First-principles data

| compound | symmetry | system | lab value | method | cell volume per atom [Å3/atom] |
|---|---|---|---|---|---|
| AsO$_{5}$Sb | P2$_{1}$2$_{1}$2$_{1}$, No. 19 | - | volume 14.04 Å³/atom (diffraction) | r2SCAN+D4 | 14.1 |
| CNV$_{6}$ | P2$_{1}$/c, No. 14 | - | - | r2SCAN meta-GGA | 11.7 |
| Cs2ThSe3 | P21/m | - | - | HSEsol | 36.9 |
| Sc2O2S | P63/mmc | - | volume 13.43 Å³/atom (diffraction) | HSE06 hybrid DFT | 13.4 |
| calcium indium arsenide CaIn$_{2}$As$_{2}$ | P6$_{3}$/mmc, No. 194 | - | - | r2SCAN meta-GGA | 26.8 |
| ordered Zr$_{2}$W$_{1.5}$Mo$_{1.5}$Re | C2/m, No. 12 | - | - | r2SCAN meta-GGA | 18.1 |
| Mg3SbN | Pm-3m | - | - | r2SCAN+rVV10 | 16.3 |
| Al$_{2}$C$_{9}$O$_{4}$Si$_{9}$ | P3m1, No. 156 | - | - | r2SCAN+rVV10 | 10.0 |
| cobalt aluminum silicide Co$_{2}$AlSi$_{3}$ | Pn$\bar{3}$m, No. 224 | - | - | r2SCAN meta-GGA | 13.0 |
| Ru$_{2}$SbTaTeZr | P$\bar{4}$m2, No. 115 | - | - | r2SCAN meta-GGA | 20.1 |
| platinum antimonide Pt$_{2}$Sb | Pnma, No. 62 | - | - | r2SCAN meta-GGA | 18.1 |
| Mg-Sn compound MgSn$_{3}$ | P3m1, No. 156 | - | - | r2SCAN meta-GGA | 32.5 |
| W-Re compound WRe | P4$_{2}$/mmc, No. 131 | - | - | r2SCAN meta-GGA | 15.4 |
| N$_{8}$Nb$_{2}$TeTi$_{6}$ | Cmmm, No. 65 | no spin | - | r2SCAN meta-GGA | 12.7 |
| NSb$_{3}$Zr$_{5}$ | P6$_{3}$/mcm, No. 193 | - | - | r2SCAN meta-GGA | 19.7 |
| BaAgPoF | P4/nmm | - | - | r2SCAN+rVV10 | 25.6 |
| CoSeTe | P2$_{1}$3, No. 198 | - | - | r2SCAN meta-GGA | 19.3 |
| Sc6HfSe8 | Fm-3m | - | - | r2SCAN meta-GGA | 21.3 |
| Cu-Zn-Ga compound Cu$_{11}$ZnGa$_{4}$ | Cmm2, No. 35 | - | - | r2SCAN meta-GGA | 12.3 |
| potassium lanthanum telluride KLa$_{3}$Te$_{4}$ | R$\bar{3}$m, No. 166 | - | - | r2SCAN+rVV10 | 35.9 |
| As$_{2}$BFe$_{6}$ | P$\bar{6}$2m, No. 189 | - | - | r2SCAN meta-GGA | 11.7 |
| Ti-V-Ru-Cd compound Ti$_{2}$V$_{3}$Ru$_{2}$Cd$_{3}$ | P4/mmm, No. 123 | - | - | r2SCAN meta-GGA | 16.2 |
| cobalt niobium telluride Co$_{4}$NbTe$_{4}$ | I4/m, No. 87 | no spin | - | r2SCAN meta-GGA | 19.0 |
| titanium tantalum boride TiTaB$_{2}$ | Amm2, No. 38 | - | - | r2SCAN meta-GGA | 10.9 |